Computed values

PET-OMat-S (machine-learned potential) run on HfScInAl [No. 139] (remark: without LO-TO splitting) finished: highest optical phonon frequency at Γ = 289 cm-1
DFT-PBEsol run on MgY3S [No. 221] (remark: without LO-TO splitting) finished: highest optical phonon frequency at Γ = 403 cm-1
DFT (LDA) run on SnN2 [No. 205] (remark: without LO-TO splitting) finished: highest optical phonon frequency at Γ = 936 cm-1
CHGNet 0.3.0+D3(BJ) (machine-learned potential) run on BaPbWO6 [No. 149] (remark: without LO-TO splitting) finished: highest optical phonon frequency at Γ = 664 cm-1
optPBE-vdW run on MgTiIrZn [No. 216] (remark: without LO-TO splitting) finished: highest optical phonon frequency at Γ = 300 cm-1
rVV10 run on MnFeSe2 [No. 115] (remark: without LO-TO splitting) finished: highest optical phonon frequency at Γ = 315 cm-1
PET-MAD-S 1.6 (machine-learned potential) run on Au2AgZn [No. 99] (remark: doubtful: it relaxed to a cell whose proportions differ from the given one's by over 8%; without LO-TO splitting) finished: highest optical phonon frequency at Γ = 165 cm-1
DFT-r2SCAN run on Be5Ti [No. 191] (remark: without LO-TO splitting) finished: highest optical phonon frequency at Γ = 787 cm-1
DFT-PBEsol run on Ba5Ta4O15 [P-3m1], +3% biaxial strain in the (0001) plane (remark: without LO-TO splitting) finished: highest optical phonon frequency at Γ = 825 cm-1
DFT-PBEsol run on InGaS2 [No. 31] (remark: without LO-TO splitting) finished: highest optical phonon frequency at Γ = 353 cm-1
DFT-r2SCAN run on ZrSn2 [I4/mcm], on the lattice of NbSn2 (remark: without LO-TO splitting) finished: highest optical phonon frequency at Γ = 265 cm-1
DFT (LDA) run on hexagonal diamond elemental silicon [No. 194], biaxially strained by +0.75% in the (0001) plane (remark: without LO-TO splitting) finished: highest optical phonon frequency at Γ = 504 cm-1 [lab value: unstrained Si (4-layer polytype, P63/mmc): highest zone-centre phonon = 516 cm⁻¹ (powder, Raman at room temperature)]
DFT-PBEsol run on Cd3Mg2S3Se2 [No. 160] (remark: without LO-TO splitting) finished: highest optical phonon frequency at Γ = 377 cm-1
HSE03 run on ZnLaScCd [I-4m2], on the lattice of MgLaScCd (remark: without LO-TO splitting) finished: highest optical phonon frequency at Γ = 133 cm-1
DFT-r2SCAN run on Sc4Se3STe2 [No. 5], biaxially strained by -2% in the (010) plane (remark: without LO-TO splitting) finished: highest optical phonon frequency at Γ = 311 cm-1
DFT-PBEsol run on CsScCdF6 [No. 149] (remark: without LO-TO splitting) finished: highest optical phonon frequency at Γ = 473 cm-1
DFT-HSE06 run on Pd2PtAu [No. 123] (remark: without LO-TO splitting) finished: highest optical phonon frequency at Γ = 202 cm-1
DFT-HSE06 run on Be2ZnHgS4 [No. 111], biaxially strained by +0.5% in the (001) plane (remark: without LO-TO splitting) finished: highest optical phonon frequency at Γ = 542 cm-1
HSE06+D3(BJ) run on tungsten tetrachloride oxide [No. 2] (remark: without LO-TO splitting) finished: highest optical phonon frequency at Γ = 1084 cm-1
DFT-HSE06 run on Ba2As [No. 139] (remark: without LO-TO splitting) finished: highest optical phonon frequency at Γ = 137 cm-1
DFT-HSE06 run on B27 titanium monosilicide (remark: without LO-TO splitting) finished: highest optical phonon frequency at Γ = 473 cm-1
HSE06+D3(BJ) run on α-AuO2F6, at 3 GPa (remark: without LO-TO splitting) finished: highest optical phonon frequency at Γ = 2017 cm-1
DFT-PBEsol run on CdInBiTe [No. 160] (remark: without LO-TO splitting) finished: highest optical phonon frequency at Γ = 150 cm-1
DFT-PBEsol run on AlB2N2P [No. 119] (remark: without LO-TO splitting) finished: highest optical phonon frequency at Γ = 937 cm-1